Q: What does HSE06@PBE give for CsLaSb2O7 (P4/mmm)?
A: The theoretical band-gap energy is 1.80 eV.

Task: estimate the DFT-PBE result for titanium tungsten oxide (TiWO<sub>4</sub>) (#65) (+2.4% (001) biaxial strain).
Answer: maximum distance from W to its first-shell neighbors 2.034 angstrom and relative change in the (001) interplanar spacing -1.809 %

Q: What does DFT-PBE give for body-centered tetragonal ZnO?
A: The elastic constant C<sub>33</sub> is 210.4 GPa and the elastic constant C<sub>44</sub> is 33.49 GPa.

Task: estimate the MACE-MPA-0 (machine-learned potential) result for TiCoNi<sub>2</sub>Al<sub>2</sub> intermetallic (#38).
Answer: formation energy from the elements -0.55 eV/atom

Task: estimate the DFT-PBE result for bismuth aluminum oxide (BiAlO<sub>3</sub>) (#161) (keeping the BiFeO<sub>3</sub> lattice).
Answer: theoretical band-gap energy 2.78 eV

Q: What does PET-OMat-S (machine-learned potential) give for IrCu (P-6m2)?
A: The average volume per atom is 13.5 Å3/atom.

Task: estimate the DFT (r2SCAN) result for HfWSTe<sub>3</sub> (#164) (keeping the WMoSTe<sub>3</sub> lattice).
Answer: electronic density of states near the Fermi level (within about 0.4 eV) 0.402 states/eV per atom

Task: estimate the hybrid DFT (HSE06) result for In<sub>8</sub>N<sub>5</sub>As<sub>3</sub> (#6) (remark: doubtful: the step to a band edge, which was taken from another method's bands, may not hold here).
Answer: theoretical band-gap energy 0.00 eV

Task: estimate the DFT-PBE result for TiMoGe2 (P-6m2) (+2.4% biaxial strain in the (0001) plane).
Answer: electronic density of states near the Fermi level (within about 0.2 eV) 0.694 states/eV per atom, Fermi-surface average of v<sub>F</sub> 3.479 10⁵ m/s, E(ε) − E(0) 7.639 meV per atom and mean biaxial stress (tension positive) 2.751 GPa

Q: What does DFT-PBE give for GaInPAs (#160)?
A: The average volume per atom is 25.1 Å3/atom.

Q: What does vdW-DF-C09 give for zirconium tungsten titanium silicide (Zr<sub>2</sub>WTiSi<sub>4</sub>) (#6) (-0.8% strain applied along the [100] axis)?
A: The electronic density of states near the Fermi level (within about 0.2 eV) is 0.544 states/eV per atom.

Task: estimate the DFT (LDA) result for iron nickel boride (FeNiB<sub>2</sub>) (#26).
Answer: theoretical band-gap energy 0.00 eV

Task: estimate the PBE+D3(BJ) result for alpha-MgCl<sub>2</sub> (#166).
Answer: bulk elastic modulus 23 GPa

Task: estimate the DFT-PBE result for ordered In<sub>0.5</sub>Al<sub>0.5</sub>N (#156) (remark: doubtful: it includes the strain energy of another functional's geometry).
Answer: formation energy from the elements -0.53 eV/atom

Q: What does RPBE give for niobium titanium chromium nitride (NbTiCr<sub>2</sub>N<sub>2</sub>) (#99) (remark: doubtful: it includes the strain energy of another functional's geometry)?
A: The formation energy from the elements is -0.81 eV/atom.

Task: estimate the DFT (LDA) result for indium phosphide (InP) (#187).
Answer: electronic density of states near the Fermi level (within about 0.2 eV) 0.475 states/eV per atom, Fermi-surface average of v<sub>F</sub> 8.809 10⁵ m/s and ΔE (vs. R-3m phase) 254.2 meV per atom

In experiments on unstrained ZnS (F-43m), the volume is 19.09 Å³/atom (diffraction).
Q: What does DFT-PBEsol give for zinc-blende ZnS (-0.5% (001) biaxial strain)?
A: The average volume per atom is 19.1 Å3/atom.

Task: estimate the DFT (r2SCAN) result for zinc-blende Sn<sub>0.5</sub>Ge<sub>0.5</sub>.
Answer: ΔE (vs. P2/c phase) -243.4 meV per atom

Task: estimate the BLYP result for barium strontium titanium oxide (BaSrTi<sub>2</sub>O<sub>6</sub>) (#25) (remark: doubtful: it includes the strain energy of another functional's geometry).
Answer: formation energy from the elements -3.34 eV/atom

Task: estimate the DFT (LDA) result for CoFePt<sub>2</sub>Ni<sub>4</sub> intermetallic (#47) (-1.6% (001) biaxial strain).
Answer: magnetic moment per atom 0.92 μB/atom

Task: estimate the DFT-PBE result for Pb<sub>2</sub>OFCl (#67) (+1.6% (001) biaxial strain).
Answer: maximum distance from O to its first-shell neighbors 2.348 angstrom and relative change in the (001) interplanar spacing -0.740 %

Q: What does EAM (force field) give for body-centered cubic Ag?
A: The energy with respect to the hexagonal close-packed structure is 31.96 meV per atom.

Task: estimate the rev-vdW-DF2 result for HfSiTe (#129).
Answer: frequency of the lowest Γ-point optical mode (negative values denote imaginary frequencies) 62.47 cm^-1

Task: estimate the DFT-PBE result for Co2NiSi6 (Immm).
Answer: electronic density of states near the Fermi level (within about 0.2 eV) 0.243 states/eV per atom

Q: What does DFT (LDA) give for GePbCSn (#160)?
A: The average volume per atom is 23.2 Å3/atom.

Task: estimate the DFT-PBEsol result for ordered ZnSe<sub>0.5</sub>Te<sub>0.5</sub> (#156) (remark: without LO-TO splitting).
Answer: top zone-centre optical mode 213 cm^-1

Q: What does DFT-PBE give for ordered Ge<sub>0.5</sub>Si<sub>0.5</sub>O<sub>2</sub> (#216) (keeping the SnSiO<sub>4</sub> lattice)?
A: The conduction-band effective mass is 0.35 m₀.

Task: estimate the DFT (r2SCAN) result for a nanosheet of SnMoS<sub>2</sub>Se<sub>2</sub>.
Answer: electronic density of states near the Fermi level (within about 0.2 eV) 0.475 states/eV per atom

Task: estimate the DFT-PBEsol result for TaNbMoSi6 (P2).
Answer: lattice parameter a 4.699 angstrom, b-axis lattice constant 6.533 angstrom, lattice constant c 4.733 angstrom, ρ 7.086 g/cm³, average nearest-neighbor distance 2.550 angstrom and lattice angle β of the conventional cell 119.7 °

Task: estimate the PBE0@PBE result for rubidium yttrium gold chloride (Rb<sub>2</sub>YAuCl<sub>6</sub>) (#225).
Answer: theoretical min. direct gap 4.668 eV

Task: estimate the DFT (r2SCAN) result for Al<sub>3</sub>Sc<sub>2</sub>B<sub>3</sub>N<sub>8</sub> (#6) (pressurized to 4 GPa).
Answer: maximum distance from Sc to its first-shell neighbors 2.271 angstrom and relative volume change -1.838 %

Task: estimate the DFT-PBE result for In4Ga2Sb3As3 (P-4m2) (+3% uniaxial strain along [110]).
Answer: lattice parameter a 4.477 angstrom, lattice constant c 18.71 angstrom, ρ 5.268 g/cm³, average nearest-neighbor distance 2.681 angstrom, minimum first-shell distance around Sb 2.701 angstrom and maximum distance from Sb to its first-shell neighbors 2.836 angstrom